AuAlS2 (C2/c), Hg substituting for Al, 25% Hg / DFT-r2SCAN / lattice constant a: 14.67 angstrom / b lattice parameter: 3.691 angstrom / c-axis lattice parameter: 6.274 angstrom / mean dopant-site bond length (CN = 6): 2.619 angstrom / relative change in volume per atom: 5.904 %
Mg2CeNi9 (R-3m) / DFT-PBEsol / lattice constant a: 4.782 angstrom / c-axis lattice parameter: 23.44 angstrom
Co2Pt3 (Fmmm) / DFT-r2SCAN / lattice constant a: 3.818 angstrom / b lattice parameter: 3.819 angstrom / c-axis lattice parameter: 18.86 angstrom / theoretical density: 16.98 g/cm^3 / mean distance to the closest neighbouring atom: 2.628 angstrom / average nearest-neighbor distance around Pt (CN = 12): 2.710 angstrom
Zn3SSeTe (C2), In_{Zn} center (next to 2 S and 2 Se), 1 in 15 / DFT-r2SCAN / lattice constant a: 5.803 angstrom / b lattice parameter: 17.12 angstrom / c-axis lattice parameter: 4.138 angstrom / mean dopant-site bond length (CN = 4): 2.704 angstrom / relative change in volume per atom: 2.544 %
Sn5O6 (P21/c), N_{O} center (site 3 of 3), 4.17% N / r²SCAN+rVV10 / lattice constant a: 13.34 angstrom / b lattice parameter: 4.822 angstrom / c-axis lattice parameter: 5.818 angstrom / mean dopant-site bond length (CN = 3): 2.063 angstrom / relative change in volume per atom: -1.220 %
bridgmanite (MgSiO3) (Pnma), Sn substituting for Si, 25% Sn / DFT-HSE06 / lattice constant a: 5.047 angstrom / b lattice parameter: 7.158 angstrom / c-axis lattice parameter: 4.879 angstrom / mean dopant-site bond length (CN = 6): 2.019 angstrom / relative change in volume per atom: 8.977 %
L10 AuCu (P4/mmm), Ag substituting for Au, 12.5% Ag / DFT-r2SCAN (remark: doubtful: the k-mesh, or the interpolation on it, may be too coarse) / lattice constant a: 2.837 angstrom / c-axis lattice parameter: 3.607 angstrom / mean dopant-site bond length (CN = 12): 2.742 angstrom
Ti3Te (P1) / DFT-r2SCAN / lattice constant a: 5.354 angstrom / b lattice parameter: 7.877 angstrom / c-axis lattice parameter: 7.878 angstrom
NpAsTe (P4/nmm) / DFT-PBEsol / lattice constant a: 4.056 angstrom / c-axis lattice parameter: 8.683 angstrom / theoretical density: 10.22 g/cm^3 / mean distance to the closest neighbouring atom: 2.964 angstrom / smallest interatomic separation: 2.868 angstrom [experiment: a = 4.23, c = 8.982 Å (ZrSiS type)]
wolframite InTaO4 (P2/c), Y substituting for In, 1 in 4 / DFT-r2SCAN / lattice constant a: 4.909 angstrom / b lattice parameter: 5.787 angstrom / c-axis lattice parameter: 5.191 angstrom / mean dopant-site bond length (CN = 6): 2.254 angstrom / relative change in volume per atom: 1.571 %
Ir2CoNi (I4/mmm), Pt_{Ni} center, 1 in 8 / DFT-r2SCAN / lattice constant a: 3.787 angstrom / c-axis lattice parameter: 7.203 angstrom / mean dopant-site bond length (CN = 12): 2.677 angstrom / relative change in volume per atom: 1.224 %
YPdGa2 (Cmcm) / DFT-r2SCAN / lattice constant a: 4.410 angstrom / b lattice parameter: 10.11 angstrom / c-axis lattice parameter: 6.576 angstrom
Cu3Au-type Pt3In, Mo_{In} center, 1 in 8 / DFT-r2SCAN / lattice constant a: 4.004 angstrom / mean dopant-site bond length (CN = 12): 2.759 angstrom / relative change in volume per atom: -0.747 %
MgIn7 (Fm-3m), Cd_{Mg} center, 1 in 4 / DFT-r2SCAN / lattice constant a: 9.332 angstrom / mean dopant-site bond length (CN = 12): 3.318 angstrom / relative change in volume per atom: 0.438 %
KSbO3-type potassium bismuthate / DFT-r2SCAN / lattice constant a: 10.04 angstrom [experiment: a = 10.016 Å (KSbO3 type)]
In3Al3P2As4 (C222) / DFT-r2SCAN / lattice constant a: 5.822 angstrom / b lattice parameter: 17.40 angstrom / c-axis lattice parameter: 5.822 angstrom
HfTi4S4Se6 (P3m1), Sb substituting for Ti (site 2 of 4), 25% Sb / r²SCAN+D3(BJ) / lattice constant a: 3.596 angstrom / c-axis lattice parameter: 29.98 angstrom / mean dopant-site bond length (CN = 6): 2.710 angstrom / relative change in volume per atom: 4.718 %
Tl3CoCl5 (I4/mcm) / DFT-r2SCAN / lattice constant a: 8.379 angstrom / c-axis lattice parameter: 14.50 angstrom [experiment: a = 8.431, c = 14.497 Å (diffraction)]
Sc6N5 (C2/m) / DFT-r2SCAN / lattice constant a: 5.536 angstrom / b lattice parameter: 9.571 angstrom / c-axis lattice parameter: 5.533 angstrom
Cu2CdSiS2Se2 (C2), Tl_{Cd} center, 1 in 4 / DFT-r2SCAN / lattice constant a: 11.78 angstrom / b lattice parameter: 5.664 angstrom / c-axis lattice parameter: 5.675 angstrom / mean dopant-site bond length (CN = 4): 2.782 angstrom / relative change in volume per atom: 1.508 %
TaNb2ReS8 (Imm2) / r²SCAN+rVV10 / lattice constant a: 3.271 angstrom / b lattice parameter: 24.33 angstrom / c-axis lattice parameter: 5.665 angstrom
Cu8GaAl2 (P-1) / DFT-r2SCAN / lattice constant a: 3.721 angstrom / b lattice parameter: 5.849 angstrom / c-axis lattice parameter: 6.725 angstrom
V5RuGe2 (P-4m2), Pd_{Ru} center, 1 in 4 / DFT-r2SCAN / lattice constant a: 4.712 angstrom / c-axis lattice parameter: 4.774 angstrom / mean dopant-site bond length (CN = 14): 2.778 angstrom / relative change in volume per atom: 0.588 %
zinc-blende mercury selenide (F-43m), Li_{Hg} center, 6.25% Li / DFT-r2SCAN / lattice constant a: 6.153 angstrom / mean dopant-site bond length (CN = 4): 2.534 angstrom / relative change in volume per atom: -1.879 %